| compound | space group | theory | B_0 [GPa] | measured |
|---|---|---|---|---|
| Pt4As7N | R3, #146 | PET-OMAD-S (machine-learned potential) | 143 | - |
| Fe6In2B | P-62m, #189 | GGA-PBEsol | 135 | - |
| Pd8AgGa2 | C2/m, #12 | GGA-PBEsol | 177 | - |
| Ru3PtGa4 | R-3m | GGA-PBEsol | 222 | - |
| Hf5NbRh4 | P4/mmm | MACE-MPA-0 (machine-learned potential) | 164 | - |
| NaTl2CrCl6 | P-3m1 | GGA-PBEsol | 11 | - |
| Ti2VC | P63/mmc | PET-OMat-S (machine-learned potential) | 141 | - |
| Cr8Rh | I4/mmm, #139 | GGA-PBEsol | 276 | - |
| YLuBi2O8 | C2 | r²SCAN | 144 | - |
| Ta2NbMoSe8 | P-6m2, #187 | rVV10 | 47 | - |
| KAgRuCl6 | P312 | GGA-PBEsol | 16 | - |
| MnCoRh2Al4 | I4mm, #107 | MACE-MPA-0 (machine-learned potential) | 150 | - |
| Ba3SrNi2O8 | Amm2, #38 | PET-OMat-S (machine-learned potential) | 84 | - |
| Y6PtZn5 | Cmmm, #65 | GGA-PBEsol | 74 | - |
| SbAsTe3 | Pnma, #62 | PET-OMAD-S+D3(BJ) (machine-learned potential) | 35 | - |
| KMgSbBr4Cl2 | C2 | r²SCAN | 16 | - |
| K3RbAuBr2Cl | Pm, #6 | GGA-PBEsol | 15 | - |
| Mg2CdHgTe4 | P3m1, #156 | GGA-PBEsol | 39 | - |
| MgZrZn2 | P4/mmm | MACE-MPA-0 (machine-learned potential) | 66 | - |
| Ag4Au4Al | Cm, #8 | r²SCAN | 125 | - |
| GaSe | Fm-3m, #225 | r²SCAN | 66 | GaSe (P-6m2): bulk modulus 35.5 GPa (synchrotron X-ray diffraction in a diamond anvil cell) |
| SnGe3STe3 | Pm, #6 | SG4 | 45 | - |
| Nb3C2 | P4/mbm, #127 | HSE06 | 287 | - |
| Ni7Ge2Si | I4/mmm, #139 | PET-OMat-S (machine-learned potential) | 169 | - |
| Ag6Cu | R-3, #148 | PET-OMAD-S (machine-learned potential) | 116 | - |
| TiNiSi2 | P4/nmm, #129 | PET-OMat-S (machine-learned potential) | 136 | - |
| La4Al3InSe8 | Cm | PET-OMat-S (machine-learned potential) | 55 | - |
| Hf2Zr2S3O3 | Cm, #8 | MACE-MPA-0 (machine-learned potential) | 78 | - |
| Zr3CoAl3Sn2 | P-62m | GGA-PBEsol | 113 | - |
| LaZn3Ge | Fmm2 | r²SCAN | 81 | - |
| NaLi2Lu3Rh3Sb3 | Imm2, #44 | r²SCAN | 105 | - |
| Ti6AlSnC2 | Fm-3m, #225 | HSE06 | 170 | - |